Simulation summary

Cu3Au-type InMg3 / r²SCAN+SOC / average volume per atom: 22.2 Å³ per atom
BiCuNa2 (No. 63) / r2SCAN / average volume per atom: 25.6 Å³ per atom
ordered Ta0.5Nb0.5Ru (No. 74) / HSE06 / average volume per atom: 15.6 Å³ per atom
In2CuAg3 (No. 6) / vdW-DF3-opt2 / average volume per atom: 17.9 Å³ per atom
Cu2RhAu (No. 123) / vdW-DF-cx / average volume per atom: 13.4 Å³ per atom
ordered Cs2S0.5Se0.5 (No. 123) / LAK / average volume per atom: 48.4 Å³ per atom
Sr2H4SeS3 (No. 8) / rVV10 / average volume per atom: 22.4 Å³ per atom
Ti2S (No. 194) / MACE-MPA-0 (machine-learned potential) / average volume per atom: 16.1 Å³ per atom; vs experiment: Ti2S (Pnnm): volume 14.72 Å³/atom (diffraction)
Zn2Au2Pd (No. 166), under an applied pressure of 1.5 GPa / MS0 / average volume per atom: 14.9 Å³ per atom
Mg2Si (Fm-3m), -2% biaxial strain in the (111) plane / PBEsol+D3(BJ) / average volume per atom: 20.1 Å³ per atom; vs experiment: unstrained Mg2Si (Fm-3m): volume 21.34 Å³/atom (diffraction)
Ge3Si6C (No. 8), +1.5% uniaxial deformation along [001] / PBEsol / average volume per atom: 18.9 Å³ per atom
NbSrNO2 (No. 99) / SevenNet-l3i5 (machine-learned potential) / average volume per atom: 14.4 Å³ per atom